DFT results

At the r²SCAN level, the (331) surface plane of fcc Y [#225] shows a vacuum work function of 3.1 eV. Measurements on Y (P63/mmc) find a work function of 3.1 eV (photoelectric measurement).
At the r²SCAN level, the (123) surface plane of Mg3Ag2Ga9 [#71] shows a vacuum work function of 4.2 eV.